At the PET-OMat-S (machine-learned potential) level, Heusler Ni2MnSn (space group Fm-3m) (remark: without LO-TO splitting) shows a highest zone-center phonon of 214 cm⁻¹.

At the SevenNet-0 (machine-learned potential) level, SrCuOF (space group P4/nmm) (remark: without LO-TO splitting) shows a highest zone-center phonon of 373 cm⁻¹.

According to PET-OMat-S (machine-learned potential), ZrIrSi2 (space group Pmn2_1) (remark: without LO-TO splitting) has a highest zone-center phonon of 369 cm⁻¹.

At the GGA-PBEsol level, CdHgSeTe (space group P3m1) (-1% uniaxial strain along [0001]) (remark: without LO-TO splitting) shows a highest zone-center phonon of 163 cm⁻¹.

According to GGA-PBEsol, 4H-Cu (space group P6_3/mmc) (+1% uniaxial strain along [11-20]) (remark: without LO-TO splitting) has a highest zone-center phonon of 271 cm⁻¹.

According to r²SCAN, InGaSb2 (space group P3m1) (remark: without LO-TO splitting) has a highest zone-center phonon of 207 cm⁻¹.

According to GFN1-xTB (tight binding), wurtzite GaAs (space group P6_3mc) (remark: without LO-TO splitting) has a highest zone-center phonon of 216 cm⁻¹. Measurements on GaAs (P63mc) find a highest zone-centre phonon of 267 cm⁻¹ (nanostructure, Raman scattering at room temperature).

At the SevenNet-l3i5 (machine-learned potential) level, Sc3TiAl2O9 (space group P4/mmm) (remark: without LO-TO splitting) shows a highest zone-center phonon of 795 cm⁻¹.

According to SevenNet-0 (machine-learned potential), L12 Pt3Ga (remark: without LO-TO splitting) has a highest zone-center phonon of 145 cm⁻¹.

According to GGA-PBE, stannite CuZn2InSe4 (at 0.5 GPa) (remark: without LO-TO splitting) has a highest zone-center phonon of 210 cm⁻¹.

According to PET-MAD-S 1.6+D3(BJ) (machine-learned potential), Al4PAs2Sb (space group Cm) (remark: without LO-TO splitting) has a highest zone-center phonon of 414 cm⁻¹.

At the GGA-PBE level, LiF (space group Fm-3m) (+0.5% uniaxial strain along [001]) (remark: without LO-TO splitting) shows a highest zone-center phonon of 284 cm⁻¹. As measured, unstrained LiF (Fm-3m) has a highest zone-centre phonon of 305.2 cm⁻¹.

At the GGA-PBEsol level, Cu3NbTe2S2 (space group Cmm2) (remark: without LO-TO splitting) shows a highest zone-center phonon of 415 cm⁻¹.

At the GGA-PBEsol level, LiBO2 (space group P2_1/c) (at 6 GPa) (remark: without LO-TO splitting) shows a highest zone-center phonon of 1469 cm⁻¹.

At the PET-OMAD-S (machine-learned potential) level, TaNbW2 (space group F-43m) (remark: without LO-TO splitting) shows a highest zone-center phonon of 228 cm⁻¹.

At the PBE+D3(BJ) level, BiTeCl (space group P6_3mc) (-1% biaxial strain in the (0001) plane) (remark: without LO-TO splitting) shows a highest zone-center phonon of 197 cm⁻¹.

According to MACE-MPA-0+D3(BJ) (machine-learned potential), cubic perovskite SrHfO3 (remark: without LO-TO splitting) has a highest zone-center phonon of 592 cm⁻¹.

According to GGA-PBE, zinc-blende AlN (remark: without LO-TO splitting) has a highest zone-center phonon of 635 cm⁻¹. When AlN (F-43m) is measured, the highest zone-centre phonon is 646 cm⁻¹ (film, infrared spectroscopic ellipsometry).

At the MACE-MPA-0 (machine-learned potential) level, Ba2GaTaO6 (space group P4/mmm) (+2.4% biaxial strain in the (100) plane) (remark: without LO-TO splitting) shows a highest zone-center phonon of 645 cm⁻¹.

According to r²SCAN+rVV10, SiC (space group P63/mmc) (at 2 GPa) (remark: without LO-TO splitting) has a highest zone-center phonon of 1037 cm⁻¹. Measurements on SiC (3C (zinc blende), F-43m) at ambient pressure find a highest zone-centre phonon of 797.5 cm⁻¹ (292 K, FTIR reflectance).

At the GGA-PBE level, La4SbP3 (space group Pm-3m) (remark: without LO-TO splitting) shows a highest zone-center phonon of 184 cm⁻¹.

At the PET-OMat-S (machine-learned potential) level, TaVMoC2 (space group R3m) (remark: without LO-TO splitting) shows a highest zone-center phonon of 660 cm⁻¹.

According to SevenNet-l3i5 (machine-learned potential), ZrCrN2 (space group P-3m1) (remark: not the ground state; without LO-TO splitting) has a highest zone-center phonon of 437 cm⁻¹.

According to GGA-PBEsol, rock-salt VN (space group Fm-3m) (remark: without LO-TO splitting) has a highest zone-center phonon of 392 cm⁻¹.